compound & space group & case & experimental value & theory & remark & result \\
\hline
intermetallic Zr$_3$IrRh$_2$Zn$_3$ & P$\bar{6}$2m & - & - & DFT (PBEsol) & doubtful: the average over energy may be far from the value at the Fermi level itself, and can even change the other way & near-Fermi-level density of states (DOS, window half-width ≈ 0.2 eV) 0.779 states/eV per atom \\
Ta$_2$Ti$_4$CN$_2$ & C2 & - & - & SevenNet-0 (machine-learned potential) & - & volume per atom 13.0 Å^3/atom \\
RaMgPH & P3m1 & - & - & WC & - & computed E$_{gap}$ 1.84 eV \\
cadmium tin bromide CdSnBr$_6$ & R$\bar{3}$ & - & - & DFT (PBEsol) & - & elastic tensor component C$_{13}$ 17.98 GPa; elastic tensor component C$_{33}$ 48.85 GPa; elastic tensor component C$_{44}$ 14.37 GPa; Poisson's ratio from the Hill-averaged bulk and shear moduli 0.276; longitudinal wave velocity of the polycrystalline aggregate 2.758 km s⁻¹; polycrystalline transverse sound velocity 1.534 km s⁻¹ \\
magnesium gallium telluride MgGa$_2$Te$_4$ & P$\bar{4}$2m & - & - & BLYP & doubtful: it includes the strain energy of another functional's geometry & formation enthalpy -0.53 eV per atom \\
intermetallic Ta$_5$Mo & Cmmm & - & - & PBEsol+DMFT & - & largest long-lived d-shell local moment in the paramagnetic state 0.050 μ_B; maximum equal-time d-shell moment 1.720 μ_B; quasiparticle mass enhancement factor m*/m$_b$ 1.011 \\
AlBN$_2$ & Pmc2$_1$ & ε$_{biax}$ = -3.6% in the (100) plane & - & DFT (r2SCAN) & without LO-TO splitting & highest optical phonon frequency at Γ 1101 cm-1 \\
SrTe & R3m & - & SrTe (Fm-3m): smallest direct gap = 3.6 eV (optical spectroscopy) & vdW-DF-cx & - & computed E$_{gap}$ 1.80 eV \\
intermetallic VPt & P4/mmm & ε$_{biax}$ = +1.5% in the (100) plane & unstrained VPt (P4/mmm): volume = 14.08 Å³/atom (diffraction) & SCAN & - & volume per atom 13.9 Å^3/atom \\
tantalum zirconium nitride Ta$_3$ZrN$_4$ & P$\bar{6}$m2 & - & - & DFT (r2SCAN) & - & ρ$_{ph}$(300 K) in the ab plane 20.86 μΩ cm; c-axis ρ$_e$-ph at 300 K 121.2 μΩ cm; λ$_{ep}$ 0.333; electron mean free path (EMFP) at 300 K 12.71 nm \\
Ti$_2$GaN MAX phase & - & - & - & DFT (PBEsol) & - & near-Fermi-level density of states (DOS, window half-width ≈ 0.2 eV) 0.410 states/eV per atom \\
intermetallic PtNiCuAl$_3$ & P4mm & - & - & rev-vdW-DF2 & - & near-Fermi-level density of states (DOS, window half-width ≈ 0.2 eV) 0.303 states/eV per atom \\
PbCO2Cl & C2/m & - & a = 5.941, b = 5.871, c = 9.421 Å (powder X-ray diffraction, on the paper's own axes) & DFT (r2SCAN) & - & unit cell dimension a 5.933 Å; cell length b 5.901 Å; cell parameter along the c axis 9.471 Å; D$_{calc}$ 5.770 g/cm^3; average nearest-neighbor distance 1.858 Å; ∠(a, c) of the conventional cell 95.62 ° \\
MgGe$_4$O$_9$ & C2 & - & - & HISS & without LO-TO splitting & highest optical phonon frequency at Γ 966 cm-1 \\
ordered HgTe$_{0.5}$Se$_{0.5}$ & P$\bar{4}$m2 & - & - & DFT (PBEsol) & doubtful; metallic, and in good metals electrons carry most of the heat; the lattice part leaves out scattering by electrons, so may be too high & lattice thermal conductivity perpendicular to the c axis at 300 K 0.752 W/m·K \\
SrPtCuZn & R3m & - & - & MACE-MPA-0 (machine-learned potential) & - & formation enthalpy -0.50 eV per atom \\
intermetallic ReIr$_5$ & Cmmm & ε$_{biax}$ = +3% in the (001) plane & - & hybrid DFT (HSE06) & - & computed E$_{gap}$ 0.00 eV \\
SrLaAsS & R3m & - & - & M06-SX & - & computed lowest direct bandgap 1.720 eV \\
zirconium tantalum phosphide ZrTaP & P$\bar{6}$2m & - & - & DFT-LDA & - & near-Fermi-level density of states (DOS, window half-width ≈ 0.2 eV) 0.854 states/eV per atom \\
Zr3In & P63/mmc & - & - & r²SCAN+SOC & - & near-Fermi-level density of states (DOS, window half-width ≈ 0.2 eV) 0.891 states/eV per atom \\
B1 SrO & - & uniaxial strain ε = +0.5% along [110] & unstrained SrO (NaCl structure, Fm-3m): smallest direct gap = 5.79 eV (2 K, at X) & hybrid DFT (HSE06) & - & computed lowest direct bandgap 4.875 eV \\
Pt3RhCu2Al6 & I4mm & -2% biaxial strain in the (001) plane & - & PET-OMat-S (machine-learned potential) & - & minimum optical phonon frequency ω$_{min}$ at the Γ point (imaginary modes negative) 53.42 cm-1 \\
magnesium lead sulfide Mg$_2$PbS$_3$ & P$\bar{3}$m1 & ε$_{biax}$ = +2% in the (0001) plane & - & DFT (r2SCAN) & without LO-TO splitting & highest optical phonon frequency at Γ 339 cm-1 \\
Sn$_2$TeSe$_6$ & C2/m & - & - & r²SCAN+rVV10 & - & electron band mass 0.34 m₀ \\